Simulation summary

WZrS<sub>2</sub>Te<sub>2</sub> (No. 6) by PBE+D3(BJ) → volume 23 Å³/atom
SnSi<sub>5</sub>Ge<sub>5</sub>C (No. 6), +1% uniaxial strain along [100] by DFT-PBEsol → volume 20 Å³/atom
spinel CdCr2S4 (Fd-3m) by PET-OMat-S (machine-learned potential) → volume 20 Å³/atom; vs experiment: volume = 19.05 Å³/atom (diffraction)
Co<sub>3</sub>Ni<sub>2</sub>Si<sub>10</sub> (No. 12), -1% uniaxial strain along [010] by MACE-MPA-0 (machine-learned potential) → volume 13 Å³/atom
cubic K<sub>2</sub>SnBr<sub>6</sub>, -1.6% biaxial strain in the (001) plane by SevenNet-0 (machine-learned potential) → volume 35 Å³/atom
Cd4SSe2Te (Pm), +2.25% biaxial strain in the (010) plane by PET-MAD-S 1.6 (machine-learned potential) → volume 30 Å³/atom
NaCl-type RbBr by DFT-PBE → volume 43 Å³/atom; vs experiment: volume = 40.65 Å³/atom (diffraction)
PdNiSi2 (Pmn21), +3% uniaxial strain along [001] by DFT-PBE → volume 14 Å³/atom
CuAlNBr (No. 160) by rev-vdW-DF2 → volume 17 Å³/atom
B1 AlAs by DFT (LDA) → volume 18 Å³/atom; vs experiment: AlAs (F-43m): volume = 22.67 Å³/atom (diffraction)
Ti<sub>2</sub>ZrO<sub>6</sub> (No. 71) by SevenNet-0 (machine-learned potential) → volume 10 Å³/atom
CuF<sub>2</sub> (No. 61) by LDA+U → volume 10 Å³/atom; vs experiment: CuF2 (P21/c): volume = 11.45 Å³/atom (diffraction)
TaNbC<sub>2</sub> (No. 166) by SevenNet-l3i5 (machine-learned potential) → volume 11 Å³/atom
PbSnAs2 (R3m) by PET-OMAD-S+D3(BJ) (machine-learned potential) → volume 31 Å³/atom
VOCl (No. 59), +2.25% biaxial strain in the (001) plane by SevenNet-0+D3(BJ) (machine-learned potential) → volume 17 Å³/atom; vs experiment: unstrained VOCl (Pmmn): volume = 16.44 Å³/atom (diffraction)
In<sub>3</sub>Ga<sub>2</sub>As<sub>5</sub> (No. 119), -1% biaxial strain in the (100) plane by DFT-PBE → volume 27 Å³/atom
W<sub>2</sub>Se<sub>3</sub>Te (No. 156), +1% biaxial strain in the (0001) plane by optB88-vdW → volume 23 Å³/atom
CsVMo<sub>2</sub>O<sub>8</sub> (No. 164), at 2 GPa by DFT-PBEsol → volume 17 Å³/atom; vs experiment: CsVMo2O8 (P-3m1) at ambient pressure: volume = 18.45 Å³/atom (diffraction)
Cd<sub>4</sub>Hg<sub>2</sub>S<sub>3</sub>Se<sub>3</sub> (No. 156) by PET-OMat-S (machine-learned potential) → volume 28 Å³/atom
CaGe (No. 63) by DFT (LDA) → volume 23 Å³/atom
In2Ga3As5 (R3m), +3% biaxial strain in the (0001) plane by PET-MAD-S 1.6 (machine-learned potential) → volume 26 Å³/atom
RhCuAl<sub>4</sub> (No. 123) by DFT-PBEsol → volume 16 Å³/atom
tetragonal PdO by DFT-PBEsol → volume 12 Å³/atom; vs experiment: volume = 12.23 Å³/atom (diffraction)
delta′-NbN (No. 194), +3% biaxial strain in the (0001) plane by rSCAN → volume 11 Å³/atom; vs experiment: unstrained NbN (P63/mmc): volume = 10.55 Å³/atom (diffraction)